Computed values

Within revPBE, trigonal Te (space group P3221) (-0.8% uniaxial strain along [1-100]) is found to have a calculated bandgap of 0.22 eV. Experimentally, unstrained Te (P3121) has a band gap of 0.34 eV (crystalline Te). orthorhombic tridymite (silica) (space group C222$_1$) (-1.5% uniaxial strain along [010]) was studied in rigid-ion Morse (force field), where its strain-induced change in total energy equals 0.979 meV atom⁻¹ and its uniaxial stress (tension positive) equals -1.354 GPa. Within r2SCAN, lithium nickel iridium oxide (LiNiIrO$_4$) (space group P1) is found to have a maximum local spin moment of 1.670 Bohr magnetons. Within rigid-ion Morse (force field), Ca2TiSiO6 (space group Fm-3m) (+3% biaxial strain in the (001) plane) is found to have a strain-induced change in total energy of 13.39 meV atom⁻¹ and an avg. in-plane stress (+ = tension) of 6.530 GPa. Within rSCAN, thallium iodide (space group Fm$\bar{3}$m) is found to have a K$_0$ of 16 GPa. Experiment gives TlI (Cmcm) a bulk modulus of 17.1 GPa. lithium borocarbide (space group P6$_3$/mmc) was studied in PBE, where its static dielectric constant κ equals 17.1. In the lab, it shows a static permittivity of 15 (Lorentz-oscillator fit of infrared reflectivity). Within PBEsol, La$_2$MnN$_2$Cl$_2$ (space group I4/mmm) is found to have an atomic volume of 17.3 A^3/atom. HgZrNSb (space group P3m1) was studied in PBE (remark: doubtful), where its near-Fermi-level density of states (DOS, window half-width ≈ 0.2 eV) equals 0.187 states/eV per atom. Pd2Zn (space group Cmcm) (at 8 GPa) was studied in PBE, where its near-Fermi-level density of states (DOS, window half-width ≈ 0.2 eV) equals 0.403 states/eV per atom. ordered Sc$_{0.5}$Al$_{0.5}$N (space group P$\bar{4}$m2) was studied in PBEsol, where its calculated bandgap equals 2.06 eV. Within PBEsol, zinc molybdenum tungsten nitride (Zn$_6$MoWN$_8$) (space group Pm) (+1.5% biaxial strain in the (010) plane, other dimensions held) is found to have a conduction-band effective mass of 1.50 m_0. AgAlMo2O8 (space group P2/c) was studied in optB88-vdW, where its calculated bandgap equals 1.64 eV. intermetallic WMoNi$_5$Ir (space group Amm2) was studied in PBEsol, where its calculated bandgap equals 0.00 eV. intermetallic MnCoSn (space group P6$_3$/mmc) was studied in PBEsol, where its magnetization M equals 1.13 Bohr magnetons per atom. In the lab, it shows a saturation moment per atom of 0.7 μB (Ni2In type). AuSi$_2$Sb$_2$ (space group C2/c) was studied in r2SCAN, where its near-Fermi-level density of states (DOS, window half-width ≈ 0.2 eV) equals 0.268 states/eV per atom. InGa$_3$As$_2$Sb$_2$ (space group Amm2) (+3% biaxial strain in the (010) plane) was studied in PBE+SOC, where its calculated bandgap equals 0.00 eV. Within r2SCAN, rutile titanium dioxide (space group P4$_2$/mnm) (+1.5% biaxial strain in the (001) plane) (remark: without LO-TO splitting) is found to have a top zone-centre optical mode of 785 cm-1. In experiments on unstrained TiO2 (rutile, P42/mnm), the highest zone-centre phonon is 826 cm⁻¹ (single crystal, B2g mode). hexagonal-diamond germanium was studied in r2SCAN (remark: without LO-TO splitting), where its top zone-centre optical mode equals 300 cm-1. In the lab, Ge (P63/mmc) shows a highest zone-centre phonon of 299 cm⁻¹ (4-layer polytype, powder, Raman). Cd$_3$Zn$_3$SSe$_5$ (space group P3m1) was studied in PBEsol, where its elastic stiffness c13 equals 40.13 GPa, its elastic stiffness c33 equals 108.0 GPa, its elastic stiffness c44 equals 16.32 GPa, its isotropic Poisson ratio (VRH) equals 0.348, its longitudinal wave velocity of the polycrystalline aggregate equals 3.969 km s⁻¹ and its v$_t$ (polycrystal) equals 1.917 km s⁻¹. potassium hexachlorotellurate (space group Fm$\bar{3}$m) (on the lattice of Tl2TeCl6) was studied in MACE-MPA-0 (machine-learned potential), where its Hill shear modulus equals 3.83 GPa, its Young's modulus (Voigt–Reuss–Hill average) equals 10.19 GPa, its elastic stiffness c11 equals 13.19 GPa, its elastic stiffness c12 equals 8.48 GPa, its elastic stiffness c44 equals 5.30 GPa and its isotropic Poisson ratio (VRH) equals 0.331. Within PBE+D3(BJ), SbI$_3$Cl$_8$ (space group P$\bar{1}$) (+0.5% uniaxial strain along [100]) (remark: doubtful) is found to have a conduction-band effective mass of 2.77 m_0. PbHgSSe (space group R3m) (at 2 GPa) was studied in PBEsol, where its lattice parameter a equals 4.079 Å, its c lattice constant equals 19.54 Å, its theoretical density equals 9.179 g cm⁻³, its mean nearest-neighbor separation equals 2.810 Å, its shortest Se–X distance (X in the first shell) equals 2.831 Å and its longest Se bond length in the first coordination shell equals 2.979 Å. α-vanadium pentoxide (space group Pmmn) was studied in PBEsol, where its E$_f$ equals -2.34 eV atom⁻¹. Measurements on V2O5 (Pmmn) find a formation enthalpy of -373 kcal/mol, or -2.31 eV/atom (298 K). Within PBE, orthorhombic platinum monogermanide is found to have a near-Fermi-level density of states (DOS, window half-width ≈ 0.2 eV) of 0.273 states/eV per atom. Pb$_3$Si$_5$C$_4$ (space group P3m1) (at 4 GPa) was studied in PBEsol, where its atomic volume equals 16.3 A^3/atom. ordered GaP$_{0.2}$Sb$_{0.8}$ (space group P4/mmm) (at 6 GPa) was studied in rev-vdW-DF2, where its atomic volume equals 20.1 A^3/atom. Within PET-MAD-S 1.6 (machine-learned potential), Ag$_2$SeBr$_6$ (space group Fm$\bar{3}$m) is found to have an atomic volume of 28.6 A^3/atom. ordered Sr$_{0.2}$Ca$_{0.8}$S (space group R$\bar{3}$m) was studied in PET-OMAD-S (machine-learned potential), where its Hill shear modulus equals 38.14 GPa, its Young's modulus (Voigt–Reuss–Hill average) equals 94.07 GPa, its elastic stiffness c11 equals 106.7 GPa, its elastic stiffness c12 equals 31.22 GPa, its elastic stiffness c13 equals 38.39 GPa and its elastic stiffness c33 equals 99.66 GPa. Within LDA, hafnium vanadium platinum selenide (HfVPtSe$_6$) (space group P3m1) is found to have a magnetization M of 0.13 Bohr magnetons per atom. Within PBE+D3(BJ), WMoSSe$_3$ (space group P3m1) (-1.5% biaxial strain in the (0001) plane) is found to have a lattice parameter a of 3.198 Å, a c lattice constant of 25.35 Å, a theoretical density of 8.119 g cm⁻³, a mean nearest-neighbor separation of 2.481 Å, a shortest Mo–X distance (X in the first shell) of 2.401 Å and a longest Mo bond length in the first coordination shell of 2.521 Å. Sn6O (space group P-31m) was studied in CHGNet 0.3.0 (machine-learned potential), where its atomic volume equals 24.8 A^3/atom. ordered Mg$_{0.6}$Zn$_{0.4}$O (space group Immm) was studied in MACE-MPA-0 (machine-learned potential), where its E$_f$ equals -2.27 eV atom⁻¹.